First-principles data

compound  space group  theory  result  observed
L10 FePd  P4/mmm  r2SCAN with spin–orbit coupling  magnetocrystalline anisotropy K 0.91 MJ/m³; magnetic anisotropy energy (MAE) 0.16 meV per magnetic atom; μ₀H_a 1.5 T; hardness parameter κ 0.72; theoretical (BH)_max 445 kJ/m³  magnetic anisotropy constant = 1.8 MJ/m³
Zn6AgCo  P-6m2  r2SCAN with spin–orbit coupling  magnetocrystalline anisotropy K 0.11 MJ/m³; magnetic anisotropy energy (MAE) 0.075 meV per magnetic atom  -
Al3Ni4V  P4/mmm  r2SCAN with spin–orbit coupling  magnetocrystalline anisotropy K 0.067 MJ/m³; magnetic anisotropy energy (MAE) 0.039 meV per magnetic atom  -
Fe2Ti3Hf  P4/mmm  r2SCAN with spin–orbit coupling  magnetocrystalline anisotropy K -0.90 MJ/m³; magnetic anisotropy energy (MAE) -0.26 meV per magnetic atom  -
La3PN5  I4/mcm  r2SCAN with spin–orbit coupling  magnetocrystalline anisotropy K -0.012 MJ/m³; magnetic anisotropy energy (MAE) -0.0094 meV per magnetic atom  -
Rb3GdP2O8  P-3m1  r2SCAN with spin–orbit coupling  magnetocrystalline anisotropy K -0.021 MJ/m³; magnetic anisotropy energy (MAE) -0.030 meV per magnetic atom  -
PdWV2  Cmmm  r2SCAN with spin–orbit coupling  magnetocrystalline anisotropy K 0.34 MJ/m³; magnetic anisotropy energy (MAE) 0.062 meV per magnetic atom  -
BaGd2PtO5  P4/mbm  r2SCAN with spin–orbit coupling  magnetocrystalline anisotropy K 0.13 MJ/m³; magnetic anisotropy energy (MAE) 0.053 meV per magnetic atom  -
Zr2Fe3Ir  R-3m  r2SCAN with spin–orbit coupling  magnetocrystalline anisotropy K -0.83 MJ/m³; magnetic anisotropy energy (MAE) -0.16 meV per magnetic atom  -
GaRh5Fe2  Pbam  r2SCAN with spin–orbit coupling  magnetocrystalline anisotropy K 0.90 MJ/m³; magnetic anisotropy energy (MAE) 0.31 meV per magnetic atom; μ₀H_a 2.2 T; hardness parameter κ 1.03; theoretical (BH)_max 213 kJ/m³  -
Al2AuCo  P4/mmm  r2SCAN with spin–orbit coupling  magnetocrystalline anisotropy K -0.089 MJ/m³  -
YCo4Sb2  P42/mnm  r2SCAN with spin–orbit coupling  magnetocrystalline anisotropy K 1.56 MJ/m³; magnetic anisotropy energy (MAE) 0.28 meV per magnetic atom; μ₀H_a 6.3 T; hardness parameter κ 2.25; theoretical (BH)_max 77 kJ/m³  -
NiPt8Cu2  C2/m  r2SCAN with spin–orbit coupling  magnetocrystalline anisotropy K 0.12 MJ/m³; magnetic anisotropy energy (MAE) 0.12 meV per magnetic atom; magnetization due to electron spin 0.13 T  -
Ni8ScCa3  R3m  r2SCAN with spin–orbit coupling  magnetocrystalline anisotropy K -0.0027 MJ/m³  -
O3-type TiNaS2  -  r2SCAN with spin–orbit coupling  magnetocrystalline anisotropy K -0.027 MJ/m³; magnetic anisotropy energy (MAE) -0.012 meV per magnetic atom  -
CrHf2Si2  C2/m  r2SCAN with spin–orbit coupling  magnetocrystalline anisotropy K 0.015 MJ/m³; magnetic anisotropy energy (MAE) 0.0078 meV per magnetic atom  -